We ran DFT (r2SCAN) on Li2CuO3 in C2/m and found that its compression modulus is 115 GPa. When Ag3Cu3Ta2Te8 in R3m (temperature: 300) is calculated with Boltzmann equation in r2SCAN, the average κ_L at 300 K (BTE, r2SCAN) is 1.77 W/m-K, the worst-direction phonon thermal conductivity k_ph at 300 K (Boltzmann transport, r2SCAN) is 1.76 W/m-K, the max-to-min anisotropy ratio of the phonon thermal conductivity at 300 K from r²SCAN BTE calculations is 1.01, the average frequency-normalised phonon linewidth at 300 K (Boltzmann transport, r2SCAN) is 2.61 % and the fractional contribution of intermode tunnelling to κ_ph at T = 300 K from the phonon Boltzmann equation in r2SCAN is 3.32 %. We ran PBEsol, with the gap widened to HSE06's on CdBe3Te4 in P-4m2 (carriers: holes) and found that its high-frequency dielectric constant with the band gap corrected to the HSE06 value is 7.0 and its ε_static (E_g widened to the HSE06 value) is 8.9. We ran Boltzmann equation in r2SCAN+rVV10 on ordered Cs0.25Na0.75GaSb4 in Pm (temperature: 300) and found that its average κ_L at 300 K (BTE, r2SCAN) is 0.52 W/m-K, its worst-direction phonon thermal conductivity k_ph at 300 K (Boltzmann transport, r2SCAN) is 0.26 W/m-K, its max-to-min anisotropy ratio of the phonon thermal conductivity at 300 K from r²SCAN BTE calculations is 3.75, its average frequency-normalised phonon linewidth at 300 K (Boltzmann transport, r2SCAN) is 5.33 % and its fractional contribution of intermode tunnelling to κ_ph at T = 300 K from the phonon Boltzmann equation in r2SCAN is 26.85 %. When BaPbAl4O8 in P21 is calculated with DD-RSH-CAM with spin-orbit coupling, the calculated band gap is 6.3 eV. When BaRe2O8 in I-4 is calculated with DFT (r2SCAN), the volumetric mass density is 5.22 g/cm^3, the E_hull (compound itself excluded from the hull) is 22 meV atom⁻¹ and the E_coh per atom is 5.81 eV atom⁻¹. Measurements on BaRe2O8 (phase not stated) find a density of 5.91 g/cm³. We ran r2SCANh on LaBiAl2O6 in R3 and found that its high-frequency relative permittivity is 4.82, its frequency of the lowest Γ-point optical mode is 75 cm-1 and its frequency of the highest optical mode at the Γ point (LO–TO splitting included) is 769 cm-1. When Bi2O2ICl in P4mm is calculated with r2SCAN+rVV10, the E_form is -1.3 eV atom⁻¹. We ran r2SCAN+rVV10, at 300 K with vibrations on MoS2 in P63/mmc and found that its r2SCAN volume at 300 K including vibrational effects is 18.22 Å³ per atom. As measured, it has a volume of 17.86 Å³/atom (diffraction). We ran Boltzmann equation in r2SCAN+U on CoMnCr4O8 in F-43m (temperature: 300) (remark: without scattering by spins) and found that its κ_l,avg at T = 300 K from r²SCAN+U is 39.5 W/m-K, its lowest directional κ_L at 300 K (r2SCAN+U, phonon BTE) is 39.50 W/m-K and its r2SCAN+U Boltzmann-transport phonon thermal conductivity anisotropy factor (highest/lowest direction) at T = 300 K is 1.00. We ran r2SCAN+rVV10, for the best-conducting or the mean polarisation on K6ScHf2Te6Cl3 in P-31m (wavelength: 555, thickness: 200) and found that its lowest plasmon resonance energy (max-conductivity or avg. polarization) is 1.03 eV. We ran r2SCAN+rVV10 on SrSc2S4 in Pnma and found that its modulus of rigidity (G) is 44 GPa and its Young's modulus (Y) is 112 GPa.